{"formula": "Cu2Si", "sg": "No. 71", "xc": "PBEsol", "resistivity at 300 K [μΩ cm]": 9}
{"formula": "TaNb2Mo3", "sg": "No. 38", "xc": "PBEsol", "resistivity at 300 K [μΩ cm]": 6}
{"formula": "LaRhNi", "sg": "Imma", "xc": "PBEsol", "resistivity at 300 K [μΩ cm]": 34}
{"formula": "NbCuZn2", "sg": "P4/mmm", "xc": "r2SCAN", "resistivity at 300 K [μΩ cm]": 9}
{"formula": "Ag2CuSn", "sg": "P4/mmm", "case": "on the lattice of Pd2CuSn", "xc": "PBEsol", "resistivity at 300 K [μΩ cm]": 5}
{"formula": "NbVMo4", "sg": "No. 65", "xc": "PBEsol", "resistivity at 300 K [μΩ cm]": 6}
{"formula": "Ta3MoAl2C2", "sg": "No. 156", "xc": "PBEsol", "resistivity at 300 K [μΩ cm]": 18}
{"formula": "PtCoO2", "sg": "R-3m", "case": "+0.75% shear strain between [0001] and [11-20]", "xc": "r2SCAN", "resistivity at 300 K [μΩ cm]": 3, "experimental value": "unstrained PtCoO2 (delafossite, R-3m): resistivity = 2.1 μΩ cm (single crystal, in the basal plane, 295 K, four-probe a.c. transport)"}